{"compound": "AmTaN3", "space_group": "Pnma", "method": "r2SCAN", "formation energy [eV/atom]": -1.17}
{"compound": "scandium vanadium silicide (Sc2V3Si4)", "space_group": "P41212", "method": "r2SCAN", "formation energy [eV/atom]": -0.78}
{"compound": "intermetallic SrCuBi", "space_group": "P-6m2", "method": "r²SCAN+rVV10", "formation energy [eV/atom]": -0.60}
{"compound": "intermetallic Sr3YPt8", "space_group": "R3m", "method": "r2SCAN", "formation energy [eV/atom]": -0.98}
{"compound": "DyUSe4", "space_group": "C2/m", "method": "r²SCAN+rVV10", "formation energy [eV/atom]": -1.63}
{"compound": "intermetallic Mg4RhGa", "space_group": "I4/mcm", "method": "r2SCAN", "formation energy [eV/atom]": -0.29}
{"compound": "potassium aluminum bromide (KAl2Br8)", "space_group": "P-1", "method": "r²SCAN+rVV10", "formation energy [eV/atom]": -1.24}
{"compound": "intermetallic Ti2FeNi", "space_group": "P4/mmm", "method": "r2SCAN", "formation energy [eV/atom]": -0.29, "lab value": "Ti2FeNi (alloy, Pm-3m): formation enthalpy = -136.8 kJ/mol (300 K, solution calorimetry in liquid Al)"}
{"compound": "sodium thallium mercury chloride (NaTlHg2Cl8)", "space_group": "P-1", "method": "r²SCAN+rVV10", "formation energy [eV/atom]": -1.07}
{"compound": "intermetallic VCrPd14", "space_group": "P4/mmm", "method": "r2SCAN", "formation energy [eV/atom]": -0.13}
{"compound": "Rb2Sr2NpO6", "space_group": "C2/m", "method": "r²SCAN+U", "formation energy [eV/atom]": -2.78}
{"compound": "lithium lead nickel oxide (Li4PbNiO6)", "space_group": "C2", "method": "r²SCAN+U", "formation energy [eV/atom]": -1.60}
{"compound": "Rb3YF7", "space_group": "Cm", "method": "r2SCAN", "formation energy [eV/atom]": -3.24}
{"compound": "C15H15FN4O2S2", "space_group": "P-1", "method": "r²SCAN+rVV10", "formation energy [eV/atom]": -0.13}
{"compound": "titanium vanadium boride (Ti2VB2)", "space_group": "Immm", "method": "r2SCAN", "formation energy [eV/atom]": -0.64}
{"compound": "Cs2Pd(SeO3)2", "space_group": "C2/m", "method": "r2SCAN", "formation energy [eV/atom]": -1.17}
{"compound": "Zr3TiRh2", "space_group": "P4mm", "method": "r2SCAN", "formation energy [eV/atom]": -0.58}
{"compound": "Ac2CuS5Sb", "space_group": "Cmc21", "method": "r2SCAN", "formation energy [eV/atom]": -1.53}
{"compound": "intermetallic Sc3Sn", "space_group": "Pm-3m", "method": "r2SCAN", "formation energy [eV/atom]": -0.50}
{"compound": "intermetallic ZrRhPdZn", "space_group": "F-43m", "method": "r2SCAN", "formation energy [eV/atom]": -0.72}
{"compound": "IrCu3", "space_group": "P4/nmm", "method": "r2SCAN", "formation energy [eV/atom]": 0.04}
{"compound": "Y3RuGa3", "space_group": "C2/m", "method": "r2SCAN", "formation energy [eV/atom]": -0.68}
{"compound": "francium bismuth cadmium chloride (FrBiCdCl6)", "space_group": "P312", "method": "r²SCAN+rVV10", "formation energy [eV/atom]": -1.54}
{"compound": "CeCm5N6", "space_group": "C2/m", "method": "r2SCAN", "formation energy [eV/atom]": -1.60}
{"compound": "calcium platinum germanide (Ca2Pt6Ge3)", "space_group": "P-62m", "method": "r2SCAN", "formation energy [eV/atom]": -0.76}
{"compound": "intermetallic YHfCu10", "space_group": "Pmmm", "method": "r2SCAN", "formation energy [eV/atom]": -0.11}
{"compound": "Hf6MnGa2", "space_group": "P-62m", "method": "r2SCAN", "formation energy [eV/atom]": -0.29}
{"compound": "rubidium lanthanum iridium oxide (RbLa9Ir4O24)", "space_group": "I4/m", "method": "r2SCAN", "formation energy [eV/atom]": -2.64}
{"compound": "calcium yttrium silver telluride (CaYAgTe3)", "space_group": "Cmcm", "method": "r²SCAN+rVV10", "formation energy [eV/atom]": -1.34}
{"compound": "K2Cd(TeO3)2", "space_group": "R-3m", "method": "r2SCAN", "formation energy [eV/atom]": -1.44}
{"compound": "chromium iron germanide (CrFeGe)", "space_group": "P-3m1", "method": "r2SCAN", "formation energy [eV/atom]": 0.02}
{"compound": "cesium vanadium bromide (Cs3VBr7)", "space_group": "P4/mbm", "method": "r²SCAN+U+rVV10", "formation energy [eV/atom]": -1.52}